Computed values

[PBE+SOC] ZnAl (Cmmm): near-Fermi-level density of states (DOS, window half-width ≈ 0.2 eV) = 0.368 states/eV per atom, Fermi-surface average of vF = 13.43 10⁵ m/s
[DFT-PBE] PtNi3Si4 (R3): near-Fermi-level density of states (DOS, window half-width ≈ 0.2 eV) = 0.385 states/eV per atom
[optB88-vdW] CoPt2Ni (Cm): near-Fermi-level density of states (DOS, window half-width ≈ 0.2 eV) = 1.242 states/eV per atom, Fermi-surface average of vF = 2.663 10⁵ m/s, spin polarization around the Fermi energy = -61.31 %, maximum atom-resolved spin moment = 1.869 Bohr magnetons
[DFT-PBE] NbTa2 (P-3m1), on the lattice of NbW2: near-Fermi-level density of states (DOS, window half-width ≈ 0.2 eV) = 1.198 states/eV per atom
[DFT-PBEsol] PbGe3 (R3m): near-Fermi-level density of states (DOS, window half-width ≈ 0.2 eV) = 0.141 states/eV per atom
[r²SCAN+rVV10] GaB3N2Sb2 (P3m1): near-Fermi-level density of states (DOS, window half-width ≈ 0.2 eV) = 0.155 states/eV per atom
[DFT-r2SCAN] NbMo (Pm-3m): near-Fermi-level density of states (DOS, window half-width ≈ 0.2 eV) = 0.555 states/eV per atom, Fermi-surface average of vF = 8.741 10⁵ m/s, arithmetic mean of the Voigt and Reuss shear moduli = 78.34 GPa, isotropic Young's modulus in the Voigt–Reuss–Hill (VRH) scheme = 210.7 GPa, elastic stiffness constant C11 = 389.9 GPa, elastic stiffness constant C12 = 144.6 GPa
[DFT-PBEsol] PdGe (P213): near-Fermi-level density of states (DOS, window half-width ≈ 0.2 eV) = 0.316 states/eV per atom
[DFT-PBE] InSb (P4/mmm), at 1.5 GPa: near-Fermi-level density of states (DOS, window half-width ≈ 0.2 eV) = 0.533 states/eV per atom, Fermi-surface average of vF = 10.86 10⁵ m/s
[WC] Fe4Co3Ni (P4/mmm): near-Fermi-level density of states (DOS, window half-width ≈ 0.2 eV) = 1.062 states/eV per atom, spin polarization around the Fermi energy = -71.85 %, maximum atom-resolved spin moment = 2.781 Bohr magnetons
[DFT-PBE] NbWS2Se2, isolated sheet: near-Fermi-level density of states (DOS, window half-width ≈ 0.2 eV) = 0.497 states/eV per atom
[DFT-PBE] FeCoB2 (I-4m2), -0.75% biaxial strain in the (001) plane: near-Fermi-level density of states (DOS, window half-width ≈ 0.2 eV) = 0.504 states/eV per atom, spin polarization around the Fermi energy = -48.14 %, maximum atom-resolved spin moment = 1.614 Bohr magnetons, strain-induced change in total energy = 1.512 meV per atom, average in-plane stress (tensile positive) = -3.887 GPa
[DFT-PBEsol] hcp Co (P63/mmc), +2% biaxial strain in the (0001) plane: near-Fermi-level density of states (DOS, window half-width ≈ 0.2 eV) = 0.856 states/eV per atom, spin polarization around the Fermi energy = -62.26 %, maximum atom-resolved spin moment = 1.605 Bohr magnetons, average in-plane stress (tensile positive) = 9.328 GPa; vs lab value: unstrained Co (P63/mmc): ordered moment = 1.71 μB (powder, for Co)
[revPBE] InSn3 (Fm-3m): near-Fermi-level density of states (DOS, window half-width ≈ 0.2 eV) = 0.586 states/eV per atom, Fermi-surface average of vF = 10.68 10⁵ m/s
[DFT-PBEsol] CuO (P42/mnm): near-Fermi-level density of states (DOS, window half-width ≈ 0.2 eV) = 0.953 states/eV per atom
[DFT-PBE] ordered W0.5Mo0.5 (R3): near-Fermi-level density of states (DOS, window half-width ≈ 0.2 eV) = 0.423 states/eV per atom
[RPBE] MnFe3Pt2Ni2 (Pmmm): near-Fermi-level density of states (DOS, window half-width ≈ 0.2 eV) = 0.860 states/eV per atom, spin polarization around the Fermi energy = -45.84 %, maximum atom-resolved spin moment = 3.201 Bohr magnetons
[DFT (LDA)] Hf2Te2P, isolated sheet, on the lattice of Ti2Te2P: near-Fermi-level density of states (DOS, window half-width ≈ 0.2 eV) = 0.437 states/eV per atom
[DFT-PBEsol] Ta2WNbP4 (P3m1): near-Fermi-level density of states (DOS, window half-width ≈ 0.2 eV) = 0.295 states/eV per atom
[DFT-PBEsol] Hf2TiN3 (I4/mmm) (remark: doubtful): near-Fermi-level density of states (DOS, window half-width ≈ 0.2 eV) = 0.334 states/eV per atom
[RPBE] HfZr2N3 (P-3m1), -3% biaxial strain in the (0001) plane: near-Fermi-level density of states (DOS, window half-width ≈ 0.2 eV) = 0.284 states/eV per atom
[DFT-r2SCAN] TaWS2Se2 (P-6m2): near-Fermi-level density of states (DOS, window half-width ≈ 0.2 eV) = 0.415 states/eV per atom
[DFT-PBE] TaC (F-43m), +6.75% shear strain between [001] and [110]: near-Fermi-level density of states (DOS, window half-width ≈ 0.2 eV) = 0.380 states/eV per atom, Fermi-surface average of vF = 6.624 10⁵ m/s, strain-induced change in total energy = 17.36 meV per atom, shear stress = 5.709 GPa
[DFT-PBEsol] Sr2ZrNbO6 (P4/mmm): near-Fermi-level density of states (DOS, window half-width ≈ 0.2 eV) = 0.239 states/eV per atom